Simulation summary

PBE+U run on Mn2Ag2F7 (Imma) finished: average volume per atom = 14.7 A^3/atom
GGA-PBEsol run on ordered Si0.125Ge0.875 (P3m1), uniaxially strained by -4.5% along [0001] (remark: without LO-TO splitting) finished: highest phonon wavenumber at q = 0 (without LO–TO splitting) = 413 1/cm
LDA run on InBN2 (P3m1) finished: hole effective mass mh* harmonically averaged over directions = 0.434 m₀
GGA-PBEsol run on VPtNi (Pmmm) finished: lattice constant a = 2.656 Å, lattice parameter b = 3.591 Å, cell length c = 7.968 Å, ρ = 13.31 g/cm³, mean nearest-neighbour (NN) spacing = 2.539 Å, minimum distance from Ni to its nearest neighbors = 2.436 Å
r²SCAN run on Co4GeSi3 (P21), +3.6% uniaxial strain along [010] finished: lattice constant a = 5.242 Å, lattice parameter b = 6.214 Å, cell length c = 5.821 Å, ρ = 6.877 g/cm³, mean nearest-neighbour (NN) spacing = 2.288 Å, minimum distance from Co to its nearest neighbors = 2.275 Å
GGA-PBEsol run on PtPdSi (I-4m2) (remark: without LO-TO splitting) finished: highest phonon wavenumber at q = 0 (without LO–TO splitting) = 332 1/cm
GGA-PBEsol run on Mn2NiHgAl4 (Pmmm) finished: density of electronic states g(E) within roughly 0.2 eV on either side of the Fermi level = 0.491 states/eV per atom, spin polarization near the Fermi level = -8.84 %, largest on-site spin moment = 2.440 μB
GGA-PBEsol run on c-boron nitride finished: average volume per atom = 5.9 A^3/atom; vs experimental value: volume = 5.91 Å³/atom (diffraction)
HSE run on corundum-type V2O3 (R-3c), +2% uniaxial strain along [1-100] finished: magnetic moment per atom = 0.00 μB per atom
LDA run on Tl4HfSnF12 (P-3m1) finished: average volume per atom = 15.6 A^3/atom
GGA-PBEsol run on CrMn3Zn4 (P4/mmm) (remark: not the ground state; doubtful) finished: density of electronic states g(E) within roughly 0.2 eV on either side of the Fermi level = 0.491 states/eV per atom, spin polarization near the Fermi level = -26.05 %
r²SCAN run on GaAlP2 (R3m), on the lattice of GaAlAs2 finished: compression modulus = 52 GPa